First-principles data

When bulk As2Te3 (monoclinic, C2/m) is measured, the band gap is 1.0 eV (0 K). HSE06@PBE gives the (100) surface of α-As2Te3 in C2/m (13.9 Å film) a calculated lowest direct bandgap of 0.964 eV.
PBE0@PBE predicts that the (110) surface of SnSi3 in C2/m (7.7 Å film, hydrogen-capped) has a calculated lowest direct bandgap of 3.597 eV.
HSE predicts that the (010) facet of La2YScO6 in No. 8 (5.6 Å film) has a calculated lowest direct bandgap of 3.549 eV.
In experiments on AlP (F-43m), the smallest direct gap is 3.63 eV (zincblende, at zone centre, extrapolated to 0 K). HSE predicts that zinc-blende AlP in F-43m has a calculated lowest direct bandgap of 4.149 eV.
When bulk AlAs (F-43m) is measured, the smallest direct gap is 3.13 eV (Γ point). r2SCAN+rVV10 gives the (110) surface of zinc-blende AlAs in F-43m (4.1 Å film) a calculated lowest direct bandgap of 2.491 eV.
In the lab, bulk CuCl (F-43m) shows a band gap of 3.31 eV. HSE gives the (11-20) facet of wurtzite CuCl in No. 186 (9.3 Å film) a calculated lowest direct bandgap of 2.961 eV.
Measurements on bulk Ta2O5 (Amm2) find a band gap of 4.0 eV (powder, diffuse reflectance). HSE03 gives the (010) facet of Ta2O5 in No. 65 (6.5 Å film) a calculated lowest direct bandgap of 4.225 eV.
RPBE gives Mg5ZnO6 in No. 12 a calculated lowest direct bandgap of 4.078 eV.